PBEsol predicts that Se substituting for As (site 1 of 4) in GaAlAs2 [Cm] (under -0.8% of biaxial strain in the (100) plane ({0001} on the underlying hexagonal axes), 6.25% Se) has a lattice parameter along the a axis of 14.95 Å, a unit cell dimension b of 3.983 Å, a c lattice constant of 6.884 Å, a ⟨d_NN⟩ (dopant site, 4-fold coordination) of 2.545 Å and a per-atom volume change ΔV/V_0 of 0.233 %.
r2SCAN predicts that WTiO4 [Pmn21] has a lattice parameter along the a axis of 2.855 Å, a unit cell dimension b of 9.553 Å, a c lattice constant of 4.777 Å, a crystallographic density D_x of 7.537 g/cm3, a mean distance to the closest neighbouring atom of 1.943 Å and a minimum atomic pair distance r_min of 1.897 Å.
PBE gives CuRu3 [No. 187] a lattice parameter along the a axis of 2.700 Å, a c lattice constant of 8.558 Å, a crystallographic density D_x of 11.27 g/cm3, a mean distance to the closest neighbouring atom of 2.630 Å and a minimum atomic pair distance r_min of 2.612 Å.
PBEsol predicts that zinc on the aluminum site (next to 2 As and 2 P) in Al3P2As [No. 44] (1-in-15 replacement) has a lattice parameter along the a axis of 3.893 Å, a unit cell dimension b of 11.74 Å, a c lattice constant of 5.561 Å, a ⟨d_NN⟩ (dopant site, 4-fold coordination) of 2.392 Å and a per-atom volume change ΔV/V_0 of -0.276 %.
PBEsol gives tungsten on the tantalum site (site 1 of 2) in Ta2YLaO8 [No. 3] (1-in-4 replacement) a lattice parameter along the a axis of 5.189 Å, a unit cell dimension b of 5.539 Å, a c lattice constant of 5.388 Å, a ⟨d_NN⟩ (dopant site, 6-fold coordination) of 2.009 Å and a per-atom volume change ΔV/V_0 of -0.250 %.
In experiments on AlSb (F-43m), a = 6.1 Å (298 K). PBEsol predicts that zinc-blende aluminum antimonide has a lattice parameter along the a axis of 6.169 Å.
PBEsol gives carbon on the germanium site in germanium telluride (GeTe) [No. 8] (-1.5% (11-20) epitaxial strain, dopant fraction 1/16) a lattice parameter along the a axis of 7.102 Å, a unit cell dimension b of 4.137 Å, a c lattice constant of 4.178 Å, a ⟨d_NN⟩ (dopant site, 6-fold coordination) of 2.861 Å and a per-atom volume change ΔV/V_0 of -1.001 %.
PBE gives Sc2AlAs3 [Immm] a lattice parameter along the a axis of 3.828 Å, a unit cell dimension b of 5.483 Å, a c lattice constant of 11.49 Å, a crystallographic density D_x of 4.706 g/cm3, a mean distance to the closest neighbouring atom of 2.677 Å and a minimum atomic pair distance r_min of 2.634 Å.
r2SCAN gives manganese sulfide (MnS) [No. 119] a lattice parameter along the a axis of 3.947 Å and a c lattice constant of 5.467 Å.
PBE+D3(BJ) predicts that bromine on the selenium site in GaInSeTe [No. 160] (doped with 14.3% bromine) has a lattice parameter along the a axis of 4.081 Å, a ⟨d_NN⟩ (dopant site, 3-fold coordination) of 2.778 Å and a per-atom volume change ΔV/V_0 of 1.800 %.
PBEsol gives Cd substituting for Ga in Cu2GaAlO4 [P-3m1] (1 in 4) a lattice parameter along the a axis of 2.963 Å, a c lattice constant of 11.38 Å, a ⟨d_NN⟩ (dopant site, 6-fold coordination) of 2.165 Å and a per-atom volume change ΔV/V_0 of 3.627 %.
PBEsol predicts that La2O3 [P6/mmm] (under +2% of biaxial strain in the (0001) plane) has a lattice parameter along the a axis of 6.425 Å and a c lattice constant of 3.233 Å.
PBEsol gives copper on the nickel site (site 1 of 2) in Pt2RuNi3 [No. 12] (doped with 16.7% copper) a lattice parameter along the a axis of 4.608 Å, a unit cell dimension b of 7.966 Å, a c lattice constant of 4.427 Å, a ⟨d_NN⟩ (dopant site, 12-fold coordination) of 2.631 Å and a per-atom volume change ΔV/V_0 of 0.418 %.
rev-vdW-DF2 predicts that lead on the antimony site (site 2 of 2) in GeBi2Sb2Te7 [No. 156] (1-in-6 replacement) has a lattice parameter along the a axis of 4.339 Å, a c lattice constant of 23.83 Å, a ⟨d_NN⟩ (dopant site, 6-fold coordination) of 3.216 Å and a per-atom volume change ΔV/V_0 of 0.195 %.
In the lab, AlY2Si2 (Immm) shows a = 4.05, b = 5.748, c = 8.663 Å (diffraction, on the paper's own axes). r2SCAN gives AlY2Si2 [No. 71] a lattice parameter along the a axis of 4.078 Å, a unit cell dimension b of 5.698 Å and a c lattice constant of 8.753 Å.
Experimentally, unstrained SnS2 (trigonal layered, P-3m1) has a = 3.646, c = 5.893 Å (single crystal, single-crystal XRD). PBE+D3(BJ) predicts that 2H-tin disulfide (+1.6% biaxial strain in the (0001) plane) has a lattice parameter along the a axis of 3.728 Å and a c lattice constant of 5.715 Å.
r2SCAN predicts that SnGe2SiO8 [No. 59] has a lattice parameter along the a axis of 6.234 Å, a unit cell dimension b of 6.354 Å, a c lattice constant of 5.836 Å, a crystallographic density D_x of 6.035 g/cm3, a mean distance to the closest neighbouring atom of 1.846 Å and a mean interatomic distance between tin and its 6 nearest neighbouring atoms of 2.015 Å.
LDA predicts that scandium on the tantalum site (site 1 of 3) in Ta3TiC3 [No. 160] (1-in-12 replacement) has a lattice parameter along the a axis of 3.087 Å, a c lattice constant of 29.69 Å, a ⟨d_NN⟩ (dopant site, 6-fold coordination) of 2.255 Å and a per-atom volume change ΔV/V_0 of 0.602 %.
r2SCAN+D3(BJ) gives phosphorus on the tellurium site (site 2 of 5) in Mo4Se3Te5 [No. 6] (doped with 10% phosphorus) a lattice parameter along the a axis of 6.159 Å, a unit cell dimension b of 3.388 Å, a c lattice constant of 13.41 Å, a ⟨d_NN⟩ (dopant site, 3-fold coordination) of 2.418 Å and a per-atom volume change ΔV/V_0 of -2.186 %.
r2SCAN predicts that Ge3Si11 [No. 8] has a lattice parameter along the a axis of 27.70 Å, a unit cell dimension b of 3.881 Å and a c lattice constant of 5.485 Å.
In experiments on BeF2 (P3121), a = 4.75, c = 5.188 Å (quartz type). r2SCAN predicts that alpha-quartz-type beryllium fluoride (remark: doubtful) has a lattice parameter along the a axis of 4.670 Å and a c lattice constant of 5.136 Å.
PBEsol gives tungsten on the molybdenum site in MoTiSi4 [No. 22] (1-in-6 replacement) a lattice parameter along the a axis of 4.649 Å, a unit cell dimension b of 8.174 Å, a c lattice constant of 8.520 Å, a ⟨d_NN⟩ (dopant site, 10-fold coordination) of 2.648 Å and a per-atom volume change ΔV/V_0 of 0.044 %.
r2SCAN+D3(BJ) gives aluminum monoselenide (AlSe) [No. 187] a lattice parameter along the a axis of 3.741 Å and a c lattice constant of 16.41 Å.
PBE predicts that P substituting for O (site 2 of 2) in CaCo4O8 [R-3m] (1 in 16) has a lattice parameter along the a axis of 5.654 Å, a c lattice constant of 16.43 Å, a ⟨d_NN⟩ (dopant site, 3-fold coordination) of 2.229 Å and a per-atom volume change ΔV/V_0 of 0.324 %.
r2SCAN gives lead on the gallium site in GaInSc2O6 [No. 146] (1-in-4 replacement) a lattice parameter along the a axis of 5.368 Å, a c lattice constant of 14.31 Å, a ⟨d_NN⟩ (dopant site, 6-fold coordination) of 2.312 Å and a per-atom volume change ΔV/V_0 of 3.290 %.
Experimentally, Co2MnGa (Fm-3m) has a = 5.77 Å (L21 full Heusler, 300 K, powder XRD). PBEsol predicts that Heusler Co2MnGa [Fm-3m] has a lattice parameter along the a axis of 5.633 Å, a crystallographic density D_x of 9.013 g/cm3, a mean distance to the closest neighbouring atom of 2.439 Å and a minimum atomic pair distance r_min of 2.439 Å.
PBEsol predicts that germanium on the aluminum site in AlTi2C MAX phase [No. 194] (doped with 25% germanium) has a lattice parameter along the a axis of 3.044 Å, a c lattice constant of 13.44 Å, a ⟨d_NN⟩ (dopant site, 12-fold coordination) of 2.885 Å and a per-atom volume change ΔV/V_0 of -1.161 %.
PBE gives In2Li [No. 164] a lattice parameter along the a axis of 3.332 Å, a c lattice constant of 7.201 Å, a crystallographic density D_x of 5.672 g/cm3, a mean distance to the closest neighbouring atom of 2.988 Å and a minimum atomic pair distance r_min of 2.988 Å.
PBE gives gallium on the silicon site (5-fold site) in IrCaSi3 [No. 107] (1-in-15 replacement) a lattice parameter along the a axis of 4.233 Å, a c lattice constant of 9.923 Å, a ⟨d_NN⟩ (dopant site, 5-fold coordination) of 2.656 Å and a per-atom volume change ΔV/V_0 of 1.020 %.
PBEsol gives As substituting for Se in Mg6S5Se [P3m1] (1 in 4) a lattice parameter along the a axis of 4.019 Å, a c lattice constant of 19.86 Å, a ⟨d_NN⟩ (dopant site, 4-fold coordination) of 2.576 Å and a per-atom volume change ΔV/V_0 of 0.152 %.
PBEsol predicts that Zn2CdMgSe4 [No. 156] has a lattice parameter along the a axis of 4.108 Å, a c lattice constant of 13.55 Å, a crystallographic density D_x of 4.892 g/cm3, a mean distance to the closest neighbouring atom of 2.485 Å and a mean interatomic distance between selenium and its 4 nearest neighbouring atoms of 2.526 Å.
r2SCAN predicts that zirconium on the titanium site in MoTiSi2 [No. 31] (doped with 12.5% zirconium) has a lattice parameter along the a axis of 3.956 Å, a unit cell dimension b of 6.086 Å, a c lattice constant of 4.859 Å, a ⟨d_NN⟩ (dopant site, 7-fold coordination) of 2.697 Å and a per-atom volume change ΔV/V_0 of 1.373 %.